With SevenNet-l3i5 (machine-learned potential), we obtain for a 2D form of cadmium diiodide a mean in-plane Young's modulus of the sheet of 16.18 N/m.
With PBE+D3(BJ), we obtain for ordered AlSe₀.₂₅S₀.₇₅ in P3m1 a lowest optical phonon at the zone centre (negative if imaginary) of 26.19 cm⁻¹, a mean electronic relative permittivity of 6.179, a long-wavelength refractive index (mean over directions) of 2.486 and a birefringence (extraordinary less ordinary index) of -0.340.
With SCAN, we obtain for Co₃NiC₂ in Pm ((001) in-plane biaxial strain of -2.4%) a density of states within about 0.2 eV of the Fermi level of 0.574 states/eV per atom.
Calculations on HfSnO₄ in I4₁/a with MS2 yield a mean electron effective mass of 0.37 electron masses.
With PET-OMat-S (machine-learned potential), we obtain for TiW₂MoSi₈ in Cmmm (remark: without LO-TO splitting) a highest zone-center phonon frequency of 417 cm⁻¹.
Calculations on titanium(IV) oxide-II with HSE06 yield a computed band gap of 4.12 eV. When TiO2 (Pbcn) is measured, the optical gap is 3.18 eV (nanostructure, roughly, taken as an indirect gap, at an unstated temperature, by EELS and diffuse reflectance, on a nanocrystalline powder).
With PBE, we obtain for TaSiC₂ in P4̄m2 a density of states at the Fermi level of 0.509 states/eV per atom, a mean Fermi velocity of 4.071 10⁵ m/s, a shear modulus (Hill average) of 61.39 GPa, a Young's modulus (Hill average) of 166.5 GPa, an elastic constant C11 of 339.5 GPa and an elastic constant C12 of 87.82 GPa.
Calculations on potassium iodide in P6₃/mmc (at 3 gigapascals) with MACE-MPA-0 (machine-learned potential) (remark: without LO-TO splitting) yield a highest zone-center phonon frequency of 163 cm⁻¹. In experiments on KI (Fm-3m), the highest zone-centre phonon is 101 cm⁻¹ (film, far-infrared transmission).